[PBE0@PBE] Ga₂AlN₃ [Imm2], V_Al× defect, supercell of 30 atoms (remark: doubtful): calculated largest energy gap near the Fermi level = 1.562 eV [measured: Ga2AlN3 (alloy, P63mc): band gap = 4.09 eV (film, photoluminescence peak)]
[hybrid DFT (HSE06)] SiCO₄, (010) slab, thickness t ≈ 8 Å (ordered-cell indices), Se substitution at the outermost O sites: EA = 3.19 eV
[DFT (LDA)] Mg₂Ge₃O₈, (100) slab, thickness t ≈ 10 Å (ordered-cell indices), Zn substitution at the outermost Mg sites: ionisation energy = 7.24 eV
[DFT-PBEsol] W₃Ti [Fm-3m]: volume = 15.5 Å^3/atom
[r2SCAN+rVV10] WSeTe [P6₃mc], 2D sheet, 1L nanosheet (remark: doubtful): EA = 4.13 eV
[PBE+D3(BJ)] CdI2-type HfSe₂, Sb_Se defect, substitution level 1/18: unit-cell edge length a = 3.718 Å, c-axis length = 6.085 Å, average bond length at the dopant site (3 nearest neighbors) = 2.876 Å, change in cell volume per atom = -0.454 %
[DFT (r2SCAN)] cubic Bi₂Pt: formation energy per atom = -0.26 eV atom⁻¹
[r2SCAN+rVV10] ordered Sn₀.₅Ge₀.₅Se₀.₅Te₀.₂₅S₀.₂₅ [Pm]: volume = 26.1 Å^3/atom
[PBE+D3(BJ)] coccinite (HgI₂), 2D sheet, 2-layer: EA = 4.56 eV
[DFT-PBEsol] AgAuI₂ [R3m], (11-20) facet, 6.8 Å thick layer (remark: doubtful: the cells may differ in a second way, such as a distortion that only some of them made, so their differences needn't come from the stated change): average nearest-neighbor distance = 2.644 Å, height difference between the highest and lowest nuclei in the film = 5.187 Å, shortest interatomic distance = 2.594 Å
[MACE-MPA-0 (machine-learned potential)] ferroelectric NbLiO₃ [R3c], V_Li× defect, 40 atoms per supercell, pure elements as reference: formation enthalpy = 4.47 eV
[PBE+D3(BJ)] WMo2S3Se3 [Cm], sheet, 1 layer: hole effective mass (harmonic mean over directions) = 0.578 m0
[HSE06@PBE] Janus SnSSe [P3m1]: calculated electronic band gap = 1.40 eV [measured: SnSSe (alloy, P-3m1): band gap = 1.59 eV (nanostructure, diffuse reflectance)]
[DFT-PBE] ordered In₀.₂Ga₀.₄Al₀.₄Sb₀.₄As₀.₆ [Cm]: avg. distance from Sb to its 4 NNs = 2.687 Å, avg. distance from As to its 4 NNs = 2.554 Å
[DFT (r2SCAN)] ordered HfSn₀.₅Si₀.₅O₄ [I-4m2]: calculated electronic band gap = 4.20 eV
[PET-MAD-S 1.6+D3(BJ) (machine-learned potential)] BiSb₃Te₆ [Pm]: bulk modulus B0 = 28 GPa [measured: BiSb3Te6 (alloy, R-3m): bulk modulus = 39 GPa (ultrasonic pulse-echo)]
[DFT-PBEsol] PtSeTe [Cm], (0 1 0) facet, 3.9 Å thick layer: density of states N(E) averaged over approximately EF ± 0.2 eV = 0.364 states/eV per atom
[DFT-PBE] NiAs-type CrTe [P6₃/mmc], (11-20) facet, 6.2 Å thick layer: density of states N(E) averaged over approximately EF ± 0.4 eV = 0.495 states/eV per atom, DOS spin polarization near EF = 62.70 %, largest atomic spin magnetic moment = 3.488 μ_B
[DFT-PBE] In₄NPAs₂ [P1], Ge_N defect, substitution level 1/4: unit-cell edge length a = 4.160 Å, b-axis lattice constant = 7.233 Å, c-axis length = 7.273 Å, average bond length at the dopant site (4 nearest neighbors) = 2.656 Å, change in cell volume per atom = 3.494 %
[DFT-PBEsol] ordered PbS₀.₄Se₀.₄Te₀.₂ [R-3m], (11-20) facet, 8.6 Å thick layer: EA = 3.64 eV
[r2SCAN+D3(BJ)] Ge₂SiC [P-4m2], C_Si× defect, 32 atoms per supercell, pure elements as reference (remark: doubtful: it includes the strain energy of another functional's geometry): formation enthalpy = 0.53 eV
[PBE+D3(BJ)] CuO [P4₂/mmc], (1 0 1) facet, 7.6 Å thick layer: density of states N(E) averaged over approximately EF ± 0.2 eV = 0.672 states/eV per atom
[PBE+D3] Mg3P2 [Pn-3m], (111) surface, 7.0 Å film: ionisation energy = 3.91 eV
[DFT (LDA)] LiCa4B3N6 [Im-3m] (remark: doubtful: it includes the strain energy of another functional's geometry): formation energy per atom = -1.38 eV atom⁻¹
[DFT-PBE] ordered Sn₀.₅Si₀.₅O₂ [Pmn2₁]: volume = 10.2 Å^3/atom
[DFT-PBEsol] MoTi₄N₅ [C2/m]: shortest interatomic distance = 2.057 Å
[optB88-vdW] AuRbI₃ [C2/m], (1 0 0) facet, 11.7 Å thick layer: EA = 4.66 eV
[MACE-MPA-0 (machine-learned potential)] PtS2 [Pa-3], (001) surface, 8.7 Å film (remark: doubtful: the cells may differ in a second way, such as a distortion that only some of them made, so their differences needn't come from the stated change): specific surface energy = -0.13 J/m2
[DFT-PBE] Mn2Co4TlGa [R-3m], Fe substituting for Mn, 1 in 8: unit-cell edge length a = 4.146 Å, c-axis length = 20.64 Å, average bond length at the dopant site (14 nearest neighbors) = 2.718 Å, change in cell volume per atom = 0.052 %
[DFT-PBE] HgTeWO6 [P-421m], (100) surface, 8.0 Å film: average nearest-neighbor distance = 1.873 Å, height difference between the highest and lowest nuclei in the film = 7.745 Å, shortest interatomic distance = 1.740 Å
[DFT-PBE] AuLi₃S₂ [Ibam], (0 1 0) facet, 11.2 Å thick layer: EA = 1.99 eV
[DFT-PBE] Co₂PtSi₆ [Immm], (0 0 1) facet, 17.3 Å thick layer: work function = 4.86 eV